DFT results

With r²SCAN, we obtain for Ag₂Sr₄N in I4/mmm (remark: metallic, and in good metals electrons carry most of the heat) an electronic thermal conductivity by Wiedemann Franz at 300 K of 23 W/(m K), a bulk over shear modulus of 2.12, a longitudinal sound speed of 3.47 km/s, a transverse sound speed of 1.87 km/s, a mean sound speed of 2.08 km/s, a Debye temperature of 198 K and a minimum lattice thermal conductivity of 0.41 W/(m K).

With r²SCAN, we obtain for PtMo in P4/mmm (remark: metallic, and in good metals electrons carry most of the heat) an electronic thermal conductivity by Wiedemann Franz at 300 K (PBEsol) of 32 W/(m K), a bulk over shear modulus of 1.78, a longitudinal sound speed of 5.59 km/s, a transverse sound speed of 3.17 km/s, a mean sound speed of 3.52 km/s, a Debye temperature of 424 K and a minimum lattice thermal conductivity of 1.1 W/(m K).

With r²SCAN, we obtain for Zr3Cu2Zn in Fd-3m (remark: metallic, and in good metals electrons carry most of the heat) an electronic thermal conductivity by Wiedemann Franz at 300 K of 3.0 W/(m K), a bulk over shear modulus of 3.07, a longitudinal sound speed of 4.78 km/s, a transverse sound speed of 2.28 km/s, a mean sound speed of 2.56 km/s, a Debye temperature of 295 K and a minimum lattice thermal conductivity of 0.78 W/(m K).

With r²SCAN, we obtain for CuNi₃ in P4/mmm (remark: metallic, and in good metals electrons carry most of the heat) an electronic thermal conductivity by Wiedemann Franz at 300 K (PBEsol) of 90 W/(m K), a bulk over shear modulus of 2.24, a longitudinal sound speed of 5.93 km/s, a transverse sound speed of 3.14 km/s, a mean sound speed of 3.51 km/s, a Debye temperature of 474 K and a minimum lattice thermal conductivity of 1.4 W/(m K).

With r²SCAN, we obtain for ullmannite-type NiSbSe (remark: metallic, and in good metals electrons carry most of the heat) an electronic thermal conductivity by Wiedemann Franz at 300 K of 23 W/(m K), a bulk over shear modulus of 1.80, a longitudinal sound speed of 4.68 km/s, a transverse sound speed of 2.64 km/s, a mean sound speed of 2.94 km/s, a Debye temperature of 328 K and a minimum lattice thermal conductivity of 0.78 W/(m K).

Experimentally, Ni (Fm-3m) has a longitudinal speed of sound of 5.63 km/s (293 K, isotropic solid), a transverse speed of sound of 3078 m/s (293 K, unmagnetized, hard), a mean speed of sound of 3.367 km/s (Debye average of CRC Handbook measured speeds) and a Debye temperature of 450 K (calorimetric, low-temperature limit). With r²SCAN, we obtain for hexagonal close-packed Ni (remark: metallic, and in good metals electrons carry most of the heat) an electronic thermal conductivity by Wiedemann Franz at 300 K (PBEsol) of 310 W/(m K), a bulk over shear modulus of 2.35, a longitudinal sound speed of 6.03 km/s, a transverse sound speed of 3.15 km/s, a mean sound speed of 3.52 km/s, a Debye temperature of 478 K and a minimum lattice thermal conductivity of 1.4 W/(m K).

With r²SCAN, we obtain for MoV₄Nb in F-43m (remark: metallic, and in good metals electrons carry most of the heat) an electronic thermal conductivity by Wiedemann Franz at 300 K of 46 W/(m K), a bulk over shear modulus of 2.88, a longitudinal sound speed of 6.48 km/s, a transverse sound speed of 3.16 km/s, a mean sound speed of 3.55 km/s, a Debye temperature of 432 K and a minimum lattice thermal conductivity of 1.2 W/(m K).

Calculations on AlGaCuNi in F-43m with r²SCAN (remark: metallic, and in good metals electrons carry most of the heat) yield an electronic thermal conductivity by Wiedemann Franz at 300 K of 110 W/(m K), a bulk over shear modulus of 2.98, a longitudinal sound speed of 5.55 km/s, a transverse sound speed of 2.67 km/s, a mean sound speed of 3.00 km/s, a Debye temperature of 387 K and a minimum lattice thermal conductivity of 1.1 W/(m K).

With r²SCAN, we obtain for Al₈La₃Sr in P3m1 (remark: metallic, and in good metals electrons carry most of the heat) an electronic thermal conductivity by Wiedemann Franz at 300 K of 11 W/(m K), a bulk over shear modulus of 1.59, a longitudinal sound speed of 5.20 km/s, a transverse sound speed of 3.04 km/s, a mean sound speed of 3.37 km/s, a Debye temperature of 355 K and a minimum lattice thermal conductivity of 0.78 W/(m K).

Calculations on C14 Laves phase Na₂Cs with r²SCAN (remark: metallic, and in good metals electrons carry most of the heat) yield an electronic thermal conductivity by Wiedemann Franz at 300 K of 21 W/(m K), a bulk over shear modulus of 1.92, a longitudinal sound speed of 2.09 km/s, a transverse sound speed of 1.16 km/s, a mean sound speed of 1.29 km/s, a Debye temperature of 99 K and a minimum lattice thermal conductivity of 0.16 W/(m K).

Calculations on Cu₂DySi₂ in I4/mmm with r²SCAN (remark: metallic, and in good metals electrons carry most of the heat) yield an electronic thermal conductivity by Wiedemann Franz at 300 K of 76 W/(m K), a bulk over shear modulus of 1.58, a longitudinal sound speed of 5.62 km/s, a transverse sound speed of 3.30 km/s, a mean sound speed of 3.65 km/s, a Debye temperature of 437 K and a minimum lattice thermal conductivity of 1.1 W/(m K).

Calculations on DyCoGa5 in P4/mmm with r²SCAN (remark: metallic, and in good metals electrons carry most of the heat) yield an electronic thermal conductivity by Wiedemann Franz at 300 K of 53 W/(m K), a bulk over shear modulus of 1.57, a longitudinal sound speed of 4.76 km/s, a transverse sound speed of 2.79 km/s, a mean sound speed of 3.09 km/s, a Debye temperature of 359 K and a minimum lattice thermal conductivity of 0.88 W/(m K).

Calculations on Ti₆C₃O₂ in C2/m with r²SCAN (remark: metallic, and in good metals electrons carry most of the heat) yield an electronic thermal conductivity by Wiedemann Franz at 300 K of 25 W/(m K), a bulk over shear modulus of 1.56, a longitudinal sound speed of 8.90 km/s, a transverse sound speed of 5.24 km/s, a mean sound speed of 5.80 km/s, a Debye temperature of 782 K and a minimum lattice thermal conductivity of 2.2 W/(m K).

Calculations on InZn₂Zr in P4/mmm with r²SCAN (remark: metallic, and in good metals electrons carry most of the heat) yield an electronic thermal conductivity by Wiedemann Franz at 300 K of 50 W/(m K), a bulk over shear modulus of 1.56, a longitudinal sound speed of 4.94 km/s, a transverse sound speed of 2.90 km/s, a mean sound speed of 3.22 km/s, a Debye temperature of 365 K and a minimum lattice thermal conductivity of 0.87 W/(m K).

Calculations on ErNiIn in P-62m with r²SCAN (remark: metallic, and in good metals electrons carry most of the heat) yield an electronic thermal conductivity by Wiedemann Franz at 300 K of 17 W/(m K), a bulk over shear modulus of 2.97, a longitudinal sound speed of 3.82 km/s, a transverse sound speed of 1.84 km/s, a mean sound speed of 2.07 km/s, a Debye temperature of 229 K and a minimum lattice thermal conductivity of 0.58 W/(m K).

With r²SCAN, we obtain for IrNbTi₂ in Ama2 (remark: metallic, and in good metals electrons carry most of the heat) an electronic thermal conductivity by Wiedemann Franz at 300 K of 8.5 W/(m K), a bulk over shear modulus of 2.70, a longitudinal sound speed of 5.47 km/s, a transverse sound speed of 2.72 km/s, a mean sound speed of 3.06 km/s, a Debye temperature of 361 K and a minimum lattice thermal conductivity of 0.95 W/(m K).

With r²SCAN, we obtain for Al₅NiHf in P4/mmm (remark: metallic, and in good metals electrons carry most of the heat) an electronic thermal conductivity by Wiedemann Franz at 300 K of 45 W/(m K), a bulk over shear modulus of 1.66, a longitudinal sound speed of 6.23 km/s, a transverse sound speed of 3.60 km/s, a mean sound speed of 4.00 km/s, a Debye temperature of 473 K and a minimum lattice thermal conductivity of 1.2 W/(m K).

Calculations on ScYSb in P4/nmm with r²SCAN (remark: metallic, and in good metals electrons carry most of the heat) yield an electronic thermal conductivity by Wiedemann Franz at 300 K of 15 W/(m K), a bulk over shear modulus of 1.57, a longitudinal sound speed of 4.97 km/s, a transverse sound speed of 2.92 km/s, a mean sound speed of 3.23 km/s, a Debye temperature of 326 K and a minimum lattice thermal conductivity of 0.69 W/(m K).

With r²SCAN, we obtain for Hf₃Si in Pm-3m (remark: metallic, and in good metals electrons carry most of the heat) an electronic thermal conductivity by Wiedemann Franz at 300 K (PBEsol) of 18 W/(m K), a bulk over shear modulus of 2.01, a longitudinal sound speed of 4.16 km/s, a transverse sound speed of 2.27 km/s, a mean sound speed of 2.54 km/s, a Debye temperature of 282 K and a minimum lattice thermal conductivity of 0.67 W/(m K).

With r²SCAN, we obtain for Cu₄IrTa in F-43m (remark: metallic, and in good metals electrons carry most of the heat) an electronic thermal conductivity by Wiedemann Franz at 300 K (PBEsol) of 28 W/(m K), a bulk over shear modulus of 2.34, a longitudinal sound speed of 5.15 km/s, a transverse sound speed of 2.69 km/s, a mean sound speed of 3.00 km/s, a Debye temperature of 385 K and a minimum lattice thermal conductivity of 1.1 W/(m K).

With r²SCAN, we obtain for CuZrGe in P4/nmm (remark: metallic, and in good metals electrons carry most of the heat) an electronic thermal conductivity by Wiedemann Franz at 300 K of 51 W/(m K), a bulk over shear modulus of 1.73, a longitudinal sound speed of 5.75 km/s, a transverse sound speed of 3.29 km/s, a mean sound speed of 3.65 km/s, a Debye temperature of 429 K and a minimum lattice thermal conductivity of 1.1 W/(m K).

Experimentally, SrSnP (P4/nmm) has a Debye temperature of 246 K (tetragonal CaGaN type, single crystal, calorimetric, relaxation calorimetry). With r²SCAN+rVV10, we obtain for SrSnP in P4/nmm (remark: metallic, and in good metals electrons carry most of the heat) an electronic thermal conductivity by Wiedemann Franz at 300 K (r2SCAN) of 16 W/(m K), a bulk over shear modulus of 1.81, a longitudinal sound speed of 4.21 km/s, a transverse sound speed of 2.37 km/s, a mean sound speed of 2.64 km/s, a Debye temperature of 258 K and a minimum lattice thermal conductivity of 0.54 W/(m K).

With r²SCAN, we obtain for LaAlGe2 in P-3m1 (remark: metallic, and in good metals electrons carry most of the heat) an electronic thermal conductivity by Wiedemann Franz at 300 K of 7.2 W/(m K), a bulk over shear modulus of 2.51, a longitudinal sound speed of 4.41 km/s, a transverse sound speed of 2.25 km/s, a mean sound speed of 2.52 km/s, a Debye temperature of 264 K and a minimum lattice thermal conductivity of 0.61 W/(m K).

Calculations on ZrVCu2Ge4 in P4mm with r²SCAN (remark: metallic, and in good metals electrons carry most of the heat) yield an electronic thermal conductivity by Wiedemann Franz at 300 K of 22 W/(m K), a bulk over shear modulus of 1.60, a longitudinal sound speed of 5.65 km/s, a transverse sound speed of 3.29 km/s, a mean sound speed of 3.65 km/s, a Debye temperature of 439 K and a minimum lattice thermal conductivity of 1.1 W/(m K).

As measured, Pt (Fm-3m) has a longitudinal speed of sound of 3.96 km/s (298 K), a transverse speed of sound of 1.67 km/s (298 K), a mean speed of sound of 1.933 km/s (Debye average of CRC Handbook measured speeds) and a Debye temperature of 240 K (calorimetric, low-temperature limit). Calculations on Pt with r²SCAN (remark: metallic, and in good metals electrons carry most of the heat) yield an electronic thermal conductivity by Wiedemann Franz at 300 K of 79 W/(m K), a bulk over shear modulus of 5.43, a longitudinal sound speed of 4.00 km/s, a transverse sound speed of 1.54 km/s, a mean sound speed of 1.74 km/s, a Debye temperature of 209 K and a minimum lattice thermal conductivity of 0.64 W/(m K).

Calculations on Ga₅CuZr in P4/mmm with r²SCAN (remark: metallic, and in good metals electrons carry most of the heat) yield an electronic thermal conductivity by Wiedemann Franz at 300 K (PBEsol) of 23 W/(m K), a bulk over shear modulus of 2.90, a longitudinal sound speed of 4.48 km/s, a transverse sound speed of 2.18 km/s, a mean sound speed of 2.45 km/s, a Debye temperature of 285 K and a minimum lattice thermal conductivity of 0.75 W/(m K).

With r²SCAN, we obtain for SnPd₆Hf in P4/mmm (remark: metallic, and in good metals electrons carry most of the heat) an electronic thermal conductivity by Wiedemann Franz at 300 K of 45 W/(m K), a bulk over shear modulus of 2.34, a longitudinal sound speed of 4.78 km/s, a transverse sound speed of 2.49 km/s, a mean sound speed of 2.79 km/s, a Debye temperature of 330 K and a minimum lattice thermal conductivity of 0.86 W/(m K).

Calculations on YMgAl in P-62m with r²SCAN (remark: metallic, and in good metals electrons carry most of the heat) yield an electronic thermal conductivity by Wiedemann Franz at 300 K of 21 W/(m K), a bulk over shear modulus of 1.26, a longitudinal sound speed of 6.15 km/s, a transverse sound speed of 3.81 km/s, a mean sound speed of 4.21 km/s, a Debye temperature of 436 K and a minimum lattice thermal conductivity of 0.93 W/(m K).

Calculations on W₅V₅Si₆ in Cm with r²SCAN (remark: metallic, and in good metals electrons carry most of the heat) yield an electronic thermal conductivity by Wiedemann Franz at 300 K of 5.3 W/(m K), a bulk over shear modulus of 1.76, a longitudinal sound speed of 6.51 km/s, a transverse sound speed of 3.70 km/s, a mean sound speed of 4.12 km/s, a Debye temperature of 513 K and a minimum lattice thermal conductivity of 1.4 W/(m K).

With r²SCAN, we obtain for LaZnAsN in R3m (remark: metallic, and in good metals electrons carry most of the heat) an electronic thermal conductivity by Wiedemann Franz at 300 K of 10 W/(m K), a bulk over shear modulus of 3.51, a longitudinal sound speed of 4.26 km/s, a transverse sound speed of 1.94 km/s, a mean sound speed of 2.18 km/s, a Debye temperature of 236 K and a minimum lattice thermal conductivity of 0.60 W/(m K).

Calculations on Al₃Rh₄Ti in P4/mmm with r²SCAN (remark: metallic, and in good metals electrons carry most of the heat) yield an electronic thermal conductivity by Wiedemann Franz at 300 K (PBEsol) of 39 W/(m K), a bulk over shear modulus of 2.90, a longitudinal sound speed of 6.15 km/s, a transverse sound speed of 2.99 km/s, a mean sound speed of 3.35 km/s, a Debye temperature of 418 K and a minimum lattice thermal conductivity of 1.2 W/(m K).

With r²SCAN, we obtain for Zr2CuGe4 in Cmcm (remark: metallic, and in good metals electrons carry most of the heat) an electronic thermal conductivity by Wiedemann Franz at 300 K of 26 W/(m K), a bulk over shear modulus of 1.51, a longitudinal sound speed of 5.58 km/s, a transverse sound speed of 3.31 km/s, a mean sound speed of 3.67 km/s, a Debye temperature of 423 K and a minimum lattice thermal conductivity of 1.0 W/(m K).